tetra-auricupride (AuCu), +2% uniaxial strain along [100]
functional: AM05
remark: without LO-TO splitting
highest zone-center phonon: 204 cm-1

CaSnN2 (P4/nmm)
functional: PET-MAD-S 1.6 (machine-learned potential)
remark: without LO-TO splitting
highest zone-center phonon: 737 cm-1

Al5P2As2Sb (Imm2)
functional: PET-OMAD-S (machine-learned potential)
remark: without LO-TO splitting
highest zone-center phonon: 419 cm-1

Sr2ScO3Cl (P4/nmm)
functional: r²SCAN
remark: without LO-TO splitting
highest zone-center phonon: 660 cm-1

Mg2Pd (P-3m1)
functional: PET-OMat-S (machine-learned potential)
remark: without LO-TO splitting
highest zone-center phonon: 326 cm-1

Ga2PbTe4 (C2/m)
functional: PBEsol
remark: without LO-TO splitting
highest zone-center phonon: 234 cm-1

CaSnAs2O8 (C2/m)
functional: PBEsol
remark: without LO-TO splitting
highest zone-center phonon: 918 cm-1

ordered CaAuP0.5Sb0.5 (P3m1), at 2 GPa
functional: SevenNet-l3i5 (machine-learned potential)
remark: without LO-TO splitting
highest zone-center phonon: 192 cm-1

ordered Sr0.5Ca0.5Rh2Sn2 (Cmmm), -1.5% uniaxial strain along [001]
functional: PET-OMAD-S (machine-learned potential)
remark: without LO-TO splitting
highest zone-center phonon: 237 cm-1

HgGaBr4 (P-1)
functional: HSE06+D3(BJ)
remark: without LO-TO splitting
highest zone-center phonon: 301 cm-1

V3Mo3Au2 (R32), on the lattice of V3Mo3Ni2
functional: PBEsol
remark: without LO-TO splitting
highest zone-center phonon: 349 cm-1

tetradymite (Bi2Te2S), +3.6% shear strain between [11-20] and [0001]
functional: rev-vdW-DF2
remark: without LO-TO splitting
highest zone-center phonon: 192 cm-1

W3S8O (Cmmm), at 8 GPa
functional: HSE06
remark: without LO-TO splitting
highest zone-center phonon: 592 cm-1

Si-III, +1.5% biaxial strain in the (110) plane
functional: PET-OMat-S (machine-learned potential)
remark: without LO-TO splitting
highest zone-center phonon: 439 cm-1
expt.: unstrained Si (Fd-3m): highest zone-centre phonon 523 cm⁻¹ (298 K, Raman scattering)

CdZn5O6 (Pmm2)
functional: PBEsol
remark: without LO-TO splitting
highest zone-center phonon: 533 cm-1

ZrTe2 (R-3m)
functional: r2SCAN+D3(BJ)
remark: without LO-TO splitting
highest zone-center phonon: 225 cm-1

GeSi6C (R3m), at 5 GPa
functional: r²SCAN
remark: without LO-TO splitting
highest zone-center phonon: 770 cm-1

rhombohedral Al4C3, +3.6% shear strain between [0001] and [11-20]
functional: HSE06
remark: without LO-TO splitting
highest zone-center phonon: 889 cm-1
expt.: Al4C3 (R-3m): highest zone-centre phonon 864 cm⁻¹ (the highest of six Raman-active modes, at room temperature, by Raman spectroscopy, on a powder)

ZrCo3Si2 (P6/mmm)
functional: HISS
remark: without LO-TO splitting
highest zone-center phonon: 504 cm-1

NbRh3 (Pm-3m), -3% biaxial strain in the (110) plane
functional: HSE06
remark: without LO-TO splitting
highest zone-center phonon: 280 cm-1

ordered MoS0.5Se0.5Te (R3m), +2.4% biaxial strain in the (0001) plane
functional: rVV10
remark: without LO-TO splitting
highest zone-center phonon: 372 cm-1

BaLaIr (P3m1)
functional: PET-MAD-S 1.6 (machine-learned potential)
remark: without LO-TO splitting
highest zone-center phonon: 145 cm-1

SrP (Immm), on the lattice of SrAs
functional: r²SCAN
remark: without LO-TO splitting
highest zone-center phonon: 395 cm-1

ordered Rb0.5K0.5CaP (P4mm), on the lattice of RbKCa2As2
functional: PBEsol
remark: without LO-TO splitting
highest zone-center phonon: 232 cm-1